First-principles data

## cubic ReO$_3$ (Pm-3m)
GGA-PBEsol results
mean atomic volume: 13 Å³/atom
observed: volume = 13.02 Å³/atom (diffraction)

## LiTaPtZn (F-43m)
evGW0@PBEsol results
theoretical band gap E$_g$: 1.4 eV

## RbAgBr$_2$ (P4/nmm), on the lattice of CsAgBr2
r2SCAN+D3(BJ)-ATM results
remark: without LO-TO splitting
highest Γ-point phonon frequency: 156 cm⁻¹

## Ba2MgSeO6 (Fm-3m)
mTASK results
remark: doubtful
reciprocal of the direction-averaged inverse hole effective mass: 1.464 mₑ

## In$_2$Ga$_2$PSb$_3$ (Cm)
OFR2 results
remark: doubtful: it includes the strain energy of another functional's geometry
ΔE$_f$: -0.2 eV/atom

## Mg$_3$AuGa$_3$Ge$_2$ (P-62m)
GGA-PBEsol results
mean atomic volume: 18 Å³/atom

## MgCd2S2Te (P3m1), at 6 GPa
HISS results
theoretical smallest direct gap: 1.374 eV

## KAuICl (R3m)
GGA-PBEsol results
mean atomic volume: 44 Å³/atom

## RuWCN (I4$_1$md)
r2SCAN+SOC results
mean atomic volume: 11 Å³/atom

## ZrCoNiZn (F-43m)
HSE results
theoretical band gap E$_g$: 0.0 eV

## Cs$_5$F$_4$Br (C2/m)
GGA-PBEsol results
Debye temperature (elastic): 134.5 K

## Ga$_2$BP$_3$ (Imm2)
MACE-MPA-0+D3(BJ) (machine-learned potential) results
VRH shear modulus G: 44.64 GPa
VRH Young's modulus: 114.9 GPa
polycrystalline Poisson's ratio ν (Hill average): 0.287
empirically predicted hardness H$_V$: 6.740 GPa
aggregate compressional wave velocity V$_P$: 6.122 km s⁻¹
transverse sound velocity v$_t$ of the polycrystalline aggregate: 3.346 km s⁻¹

## Hf$_2$SnN (R-3m)
WC results
average DOS within approximately ±0.2 eV of the Fermi level: 0.494 states/eV per atom
average v$_F$: 5.862 10⁵ m/s

## MoNiAs (P-62m)
GGA-PBEsol results
minimum optical phonon frequency ω$_{min}$ at the Γ point (imaginary modes negative): 140.0 cm⁻¹
phonon-limited in-plane resistivity ρ$_{ab}$ at 300 K: 82.58 μΩ·cm
c-axis electron-phonon resistivity at 300 K: 91.41 μΩ·cm
dimensionless electron–phonon coupling λ$_{el}$-ph: 0.620
electron mean free path at 300 K: 2.707 nm

## CsNa$_2$As (Fm-3m)
SCAN+rVV10 results
remark: doubtful
m$_e$*: 0.13 mₑ

## B3N2P (Imm2), +2.4% biaxial strain in the (100) plane
SOGGA11 results
minimum optical phonon frequency ω$_{min}$ at the Γ point (imaginary modes negative): 352.9 cm⁻¹

## Pb$_3$As$_4$ (P-43m)
PET-OMat-S (machine-learned potential) results
ΔE$_f$: 0.2 eV/atom

## SnSb$_2$Te$_4$ (R-3m), -2.4% biaxial strain in the (0001) plane
r2SCAN+rVV10 results
strain energy: 9.174 meV/atom
direction-averaged in-plane stress σ$_{ip}$ (positive for tension): -1.929 GPa

## In$_2$Ga$_2$As$_3$Sb (P3m1), at 0.5 GPa
SevenNet-0 (machine-learned potential) results
remark: without LO-TO splitting
highest Γ-point phonon frequency: 218 cm⁻¹

## YCu5 (F-43m)
WC results
average DOS within approximately ±0.2 eV of the Fermi level: 0.573 states/eV per atom

## Ti3S2Se3Te (P3m1), +3.6% shear strain between [11-20] and [1-100]
LDA results
theoretical band gap E$_g$: 0.0 eV

## Sb2CrO2S3 (I4/mmm)
SevenNet-0 (machine-learned potential) results
remark: without LO-TO splitting
highest Γ-point phonon frequency: 485 cm⁻¹

## Sc$_2$HfTaO (P4/mmm)
LAK results
remark: doubtful: it includes the strain energy of another functional's geometry
ΔE$_f$: -1.1 eV/atom

## KAu$_3$S$_2$ (P-3m1)
MS1 results
ΔE$_f$: -0.4 eV/atom

## Ti3Ru4Cu (Pmmm), on the lattice of Ti3Ru4Al
r²SCAN results
average DOS within approximately ±0.2 eV of the Fermi level: 0.677 states/eV per atom

## MgZr$_3$N (Pmmm), -3.6% uniaxial strain along [100], other dimensions held
HSE results
minimum optical phonon frequency ω$_{min}$ at the Γ point (imaginary modes negative): 140.5 cm⁻¹

## Mg3Zn2S2SeTe2 (Cm)
GGA-PBEsol results
remark: doubtful
reciprocal of the direction-averaged inverse hole effective mass: 0.617 mₑ

## anatase TiO$_2$ (I4$_1$/amd), +1% biaxial strain in the (100) plane
r²SCAN results
strain energy: 1.988 meV/atom
direction-averaged in-plane stress σ$_{ip}$ (positive for tension): 3.014 GPa

## CaO (F-43m)
r²SCAN results
remark: without LO-TO splitting
highest Γ-point phonon frequency: 387 cm⁻¹
observed: CaO (Fm-3m): highest zone-centre phonon = 295 cm⁻¹ (infrared dielectric response)

## HfTiSe2Te2 (P3m1)
r2SCAN+D3(BJ) results
average DOS within approximately ±0.2 eV of the Fermi level: 0.277 states/eV per atom

## V$_3$Zn (Cmmm)
GGA-PBEsol results
bulk modulus: 173 GPa

## Zn$_2$GeSiAs$_4$ (I-42m)
vdW-DF3-opt2 results
mean atomic volume: 22 Å³/atom